Computed values

Ba₂Ca₂Bi₂O (space group I4/mmm, no. 139)
functional: r2SCAN+rVV10
ΔE_f: -1.81 eV/atom

Cs2Th(AsO4)2 (space group I41/amd), Ge on As's site
functional: r²SCAN
RT width of the acceptor PL band: 0.74 eV

marcasite FeTe₂ (100) surface (space group Pnnm, no. 58), spin-paired calculation
functional: r2SCAN+rVV10
γ_surf: 1.46 J/m2

wurtzite GaP (space group P6₃mc, no. 186)
functional: r2SCAN+rVV10
cell volume per atom: 20.1 Å³ per atom
observed: GaP (F-43m): volume = 20.24 Å³/atom (diffraction)

LiBiZrF8 (space group I-4)
functional: r²SCAN
magnetic moment: 0.00 μB per atom

ThHfAs (space group I4/mmm, no. 139)
functional: r²SCAN
calculated E_g: 0.00 eV

CaLa₂Pt₂ (space group Pmmn, no. 59)
functional: r2SCAN+rVV10
ρ_calc: 8.23 g cm⁻³
decomposition energy (negative if stable): 23 meV/atom
cohesive energy: 5.56 eV/atom
Fermi-level density of states: 0.88 per eV per atom

Mg point defect in the Al₁₂Ga₂₄N₃₆ host
functional: HSE06 with charge correction, and PBE+U band edges corrected to HSE06
energy level above the valence-band maximum (VBM): 0.3995 eV